Calculated properties

According to HSE06@PBE, CsKCl2 in R-3m has a theoretical band gap Eg of 6.34 eV.
According to GGA-PBEsol, monoclinic Ga₂O₃ (+1.12% [001]/[010] shear strain) has a theoretical band gap Eg of 2.21 eV. In experiments on unstrained Ga2O3 (C2/m), the band gap is 4.8 eV (approximate).
According to RPBE, PdTe2 in P-3m1 has a theoretical band gap Eg of 0.00 eV. As measured, it has a band gap of 0 eV (a metal, no gap).
According to GGA-PBEsol, Sn₂HfSiO₈ in C2, #5 (keeping the Sn₂GeSiO₈ lattice) has a theoretical band gap Eg of 2.94 eV.